Computed values

Within GGA-PBEsol, Nb₂VCN₂ (P3̄m1, No. 164) is found to have a net moment of 0.0 μB/atom.

When FeB (Pnma) is measured, the net moment is 0.55 μB/atom (from magnetic isotherms, on a polycrystal). FeB (I4₁/amd, No. 141) was studied in rev-vdW-DF2, where its net moment equals 0.7 μB/atom.

Within HSE06 hybrid DFT, BiFe₂AlO₆ (R3, No. 146) is found to have a net moment of 0.0 μB/atom.

Fe4AsP (P21/m) (spins ferromagnetic) was studied in r2SCAN meta-GGA, where its net moment equals 1.3 μB/atom.

Within SCAN, PdCo₂B (Pnma, No. 62) is found to have a net moment of 0.7 μB/atom.

Within HSEsol, VSSe (P-6m2) (spins ferromagnetic) is found to have a net moment of 0.3 μB/atom.

When unstrained Fe0.5Ni0.5 (alloy, Fm-3m) is measured, the saturation moment per atom is 1.65 μB (magnetisation). NiFe (P4mm, No. 99) (-1.5% biaxial strain in the (001) plane, other dimensions held) was studied in GGA-PBEsol, where its net moment equals 1.6 μB/atom.

In the lab, unstrained Pd3Fe (Cu3Au type, Pm-3m) shows a saturation moment per atom of 1.1 μB (polycrystal, atomically ordered, extrapolated to 0 K, magnetisation). Within GGA-PBE, Pd₃Fe (Pm3̄m, No. 221) (on the lattice of Ni3Fe) is found to have a net moment of 0.9 μB/atom.

Within DFT-LDA, FePd₆In (P4/mmm, No. 123) is found to have a net moment of 0.5 μB/atom.

Within DFT-LDA, rutile VO₂ (P4₂/mnm, No. 136) (+2% uniaxial strain along [100], other dimensions held) is found to have a net moment of 0.3 μB/atom.

RbKNiF₅ (Cmcm, No. 63) was studied in PBE+U, where its net moment equals 0.1 μB/atom.

HfFeCoNi (Pmm2, No. 25) was studied in r2SCAN meta-GGA, where its net moment equals 1.0 μB/atom.